Calculated properties

| crystal | space group | system | functional | cell volume per atom [Å^3/atom] | expt. |
|---|---|---|---|---|---|
| TaNi₆Cu intermetallic | P6̄m2, No. 187 | - | PET-OMat-S (machine-learned potential) | 12 | - |
| SrPdZn4 | F-43m | - | WC | 16 | - |
| Be₂SeTe | P4̄m2, No. 115 | - | SevenNet-l3i5 (machine-learned potential) | 20 | - |
| Sc₄TiVNi₆ intermetallic | C2/m, No. 12 | - | BEEF-vdW | 15 | - |
| dolomite-type BaB2TiO6 | R-3 | - | r²SCANh | 12 | volume 11.92 Å³/atom (diffraction) |
| calcium magnesium sulfide CaMgS₂ | Cmcm, No. 63 | - | DFT (PBEsol) | 22 | - |
| TiNb₃V₂Bi₂ intermetallic | I4mm, No. 107 | - | HSE06 hybrid DFT | 18 | - |
| palladium boride PdB | I4₁/amd, No. 141 | - | r²SCAN+SOC | 11 | - |
| Ga₄AlAs₃N₂ | C2, No. 5 | - | DFT-LDA | 17 | - |
| geikielite (MgTiO₃) | - | -4.5% uniaxial strain parallel to [0001] | DFT (PBEsol) | 10 | unstrained MgTiO3 (R-3): volume 10.25 Å³/atom (diffraction) |
| SrZnPdGe2 | I-4m2 | - | PET-MAD-S 1.6 (machine-learned potential) | 20 | - |
| TaPd | P4/mmm | - | DFT-LDA | 15 | - |
| Ag2ZnSnTe4 | I-4 | - | HSEsol | 31 | - |
| MgRh2 | Fd-3m | - | OFR2 | 16 | - |
| Cd₃HgS₃Se | P3m1, No. 156 | - | DFT (PBEsol) | 26 | - |
| KIn₂ClBr₂ | I4/mmm, No. 139 | - | HSE06 hybrid DFT | 36 | - |